1. Cu2CrGeSe4 (Pmn21): GAM net spin moment 0.50 μB per atom
2. CH5NS2 (Pc), at a pressure of 4 GPa: HSEsol computed band gap Eg 2.11 eV
3. Mn4HgGaC2 (P-6m2), ferromagnetic: AM05 net spin moment 0.97 μB per atom
4. Y4Ir3Au (P4/mmm), uniaxial strain ∥ [100]: +1%: BLYP (remark: doubtful) density of states within about 0.2 eV of the Fermi energy 0.481 states/eV per atom
5. C18H22P2O4 (P-1): B3PW91 computed minimum direct band gap 4.607 eV
6. zinc-blende boron arsenide: HSE06@PBE computed band gap Eg 1.83 eV; vs experiment: band gap 1.82 eV (cubic (zinc blende), single crystal, 300 K, UV-visible absorption)
7. Mg6GeO8 (Fm-3m): MACE-MPA-0 (machine-learned potential) enthalpy of formation -2.65 eV/atom
8. WCoSi (F-43m): PBEsol computed band gap Eg 0.00 eV
9. TiZr3S4Se4 (P3m1), uniaxial strain ∥ [1-100]: +1%: HSE06+D3 mean atomic volume 23.7 Å³/atom
10. CH4As2Te (P21/c): r2SCAN+D3(BJ) harmonic mean of the directional hole effective masses 3.759 m₀
11. SnH3BrClF (Pnma): HSE06+D3(BJ) computed band gap Eg 4.04 eV
12. Zr6CSb (R-3): MACE-MPA-0 (machine-learned potential) min. optical phonon freq. at Γ (imag. as negative) 56.66 cm⁻¹
13. BaCoZnAl (R3m), +1.5% biaxial strain in the (11-20) plane: OFR2 density of states within about 0.2 eV of the Fermi energy 0.792 states/eV per atom, mean Fermi speed 3.132 10⁵ m/s
14. VFe2Ni3 (P4/mmm): MACE-MPA-0 (machine-learned potential) min. optical phonon freq. at Γ (imag. as negative) 103.7 cm⁻¹
15. PbN3Cl (P21/m): r2SCAN (remark: doubtful) electron effective mass m* 0.71 m₀
16. Tl2Te5 (C2/m): HSE06 (remark: doubtful: it includes the strain energy of another functional's geometry) enthalpy of formation -0.12 eV/atom